Crystal & Symmetry & Case & experimental value & Method & Remark & Result \\
\hline
orthorhombic WSnS$_{4}$ & Imma, no. 74 & - & - & PBEsol & - & volume 22.3 Å³ per atom \\
rhombohedral Zr$_{3}$C$_{2}$ & R$\bar{3}$c, no. 167 & neutral carbon self-interstitial (C$_{i}$), 30-atom host supercell, C-rich regime & - & PBEsol & - & E$_{f}$ -1.64 eV \\
monoclinic Hf$_{2}$SnS$_{6}$ & C2/m, no. 12 & free-standing 2D crystal, 1L nanosheet & - & PBE+D3(BJ) & - & CBM effective mass 0.47 m_0 \\
Ta2Ga3 & P4/m & - & - & PBEsol & - & density of states within about 0.2 eV of the Fermi energy 0.476 states/eV per atom; modulus of rigidity (Hill average) 55.42 GPa; VRH-averaged elastic modulus E 149.1 GPa; single-crystal elastic constant C11 232.2 GPa; single-crystal elastic constant C12 99.58 GPa; single-crystal elastic constant C13 144.6 GPa \\
cubic cadmium fluoride & - & (110) facet, slab thickness = 11.2 Å & bulk CdF2 (Fm-3m): band gap = 8.0 eV (approximate value) & WC & - & calculated bandgap energy 3.02 eV \\
orthorhombic zirconium disilicide (ZrSi$_{2}$) & Fddd, no. 70 & (001) facet, slab thickness = 6.7 Å & - & PBEsol & - & avg. NN distance r$_{NN}$ 2.573 Å; distance between the top and bottom atomic planes of the slab 4.511 Å; minimum distance between any two atoms 2.505 Å \\
WO2Br2 & Pmma & sheet, 1 layer & - & PBE & doubtful: it includes the strain energy of another functional's geometry & E$_{f}$ -1.57 eV per atom \\
trigonal carbon dioxide (CO$_{2}$) & P3$_{1}$21, no. 152 & gallium substituting for carbon (Ga$_{C}$), 1 out of 9 & - & PW91 & - & total magnetic moment per cell 0.994 μ_B; maximum atom-resolved spin moment 0.131 μ_B \\
trigonal VNbCN & P3m1, no. 156 & with -1.5% equibiaxial strain applied parallel to (0001) & - & PBEsol & - & density of states within about 0.4 eV of the Fermi energy 0.467 states/eV per atom \\
rock-salt TiN & Fm-3m & (001) surface, 6.3 Å film & - & PBEsol & - & surface energy per unit area 1.46 J m⁻² \\
GeSiO4 & P21 & (001) surface, 21.4 Å film & - & SevenNet-0 (machine-learned potential) & - & surface energy per unit area 1.44 J m⁻² \\
hexagonal Hf$_{3}$Ti$_{2}$Ga$_{3}$ & P6$_{3}$/mcm, no. 193 & neutral titanium-site vacancy (V$_{Ti}$), 32-atom supercell, elemental reference states & - & PBEsol & - & E$_{f}$ 3.09 eV \\
tetragonal BeZnO$_{2}$ & I$\bar{4}$2d, no. 122 & (110) facet, slab thickness = 7.5 Å & - & HSE06@PBE & - & VBM depth below vacuum 7.73 eV \\
LiInO2 & I41/amd & neutral Li-on-In antisite, under +1.2% of biaxial strain in the (001) plane, 32-atom cell & - & PBE & - & total magnetic moment per cell 2 μ_B; maximum atom-resolved spin moment 0.136 μ_B \\
monoclinic Al$_{4}$GeO$_{8}$ & C2/m, no. 12 & (001) facet, slab thickness = 22.9 Å & - & r2SCAN & - & VBM depth below vacuum 6.92 eV \\
antiperovskite Ni$_{3}$CdC & - & gallium substituting for cadmium (Ga$_{Cd}$), 1 out of 8 & - & r2SCAN & doubtful & density of states within about 0.4 eV of the Fermi energy 0.585 states/eV per atom \\
trigonal ZrNb$_{3}$C$_{2}$N$_{2}$ & P3m1, no. 156 & (11$\bar{2}$0) facet, slab thickness = 4.6 Å & - & PET-OMat-S (machine-learned potential) & - & surface energy per unit area 2.55 J m⁻² \\
rhombohedral Al$_{2}$CTe & R3m, no. 160 & (11$\bar{2}$0) facet, slab thickness = 9.2 Å & - & PBEsol & - & E$_{vac}$ − E$_{CBM}$ 4.04 eV \\
half-Heusler VCoSn & - & - & - & PBE & - & a-axis length 5.806 Å; D$_{calc}$ 7.758 g/cm³; avg. NN distance r$_{NN}$ 2.514 Å; average nearest-neighbor distance around Sn (CN = 4) 2.514 Å \\
tetragonal Ca$_{2}$Au$_{2}$Pb & P4/mbm, no. 127 & - & a = 8.038, c = 3.825 Å (293 K, diffraction) & PBEsol & - & a-axis length 7.918 Å; unit-cell edge length c 3.858 Å; D$_{calc}$ 9.354 g/cm³; avg. NN distance r$_{NN}$ 2.931 Å; minimum distance between any two atoms 2.782 Å \\
Al2CO & P-6m2 & (11-20) surface, 6.9 Å film & - & r2SCAN & - & calculated bandgap energy 2.71 eV \\
ZrO2 & P42/nmc & - & ZrO2 (tetragonal, P42/nmc): smallest direct gap = 5.87 eV (film, nanostructure, 5 nm layers in Al2O3 nanolaminate, Al2O3 absorption subtracted, optical transmission and reflection) & PBE & - & calculated smallest valence-to-conduction band gap at the same k-point 4.207 eV \\
rhombohedral ordered CdS$_{0.5}$Te$_{0.5}$ & R3m, no. 160 & neutral tellurium self-interstitial (Te$_{i}$), simulation box of 28 atoms & - & PBEsol & - & maximum atomic displacement in the host lattice 2.730 Å \\
hexagonal MgGdGa & P$\bar{6}$2m, no. 189 & (10$\bar{1}$0) facet, slab thickness = 18.8 Å & - & PBEsol & - & calculated bandgap energy 0.00 eV \\
cubic ordered CsBr$_{0.25}$Cl$_{0.75}$ & Im$\bar{3}$m, no. 229 & - & - & PBEsol & - & volume 35.0 Å³ per atom \\
orthorhombic ordered Ge$_{0.25}$Si$_{0.75}$ & Cmcm, no. 63 & boron substituting for silicon (B$_{Si}$) (next to 1 Ge and 3 Si), 1 out of 24 & - & PBE & doubtful: it includes the strain energy of another functional's geometry & ΔE$_{sub}$ 0.91 eV \\
ZrTiS6 & - & sheet & - & r2SCAN & - & avg. NN distance r$_{NN}$ 2.293 Å; vertical height h between the lowest and highest atoms 5.794 Å; a-axis length 3.536 Å; length of lattice vector b 5.121 Å; average nearest-neighbor distance around Ti (CN = 8) 2.556 Å; average nearest-neighbor distance around Zr (CN = 8) 2.628 Å \\
tetragonal Ba$_{2}$ZrRuO$_{6}$ & P4/mmm, no. 123 & cesium substituting for barium (Cs$_{Ba}$), 1 out of 8 & - & r2SCAN & doubtful & total magnetic moment per cell 10.04 μ_B \\
IrS2 & Pa-3 & (001) surface, 5.7 Å film & - & PET-MAD-S 1.6 (machine-learned potential) & - & surface energy per unit area 0.65 J m⁻² \\
hexagonal AlVC$_{2}$ & P6$_{3}$mc, no. 186 & - & - & PBEsol & - & B$_{0}$ 165 GPa \\
Heusler TiCo$_{2}$Sn & - & (110) facet, slab thickness = 4.3 Å & - & LDA & doubtful: it includes the strain energy of another functional's geometry & surface energy per unit area 1.85 J m⁻² \\
triclinic ordered Ga$_{0.75}$Al$_{0.25}$As & P1, no. 1 & neutral arsenic self-interstitial (As$_{i}$), 32-atom supercell, elemental reference states & - & PBE & - & E$_{f}$ 3.25 eV \\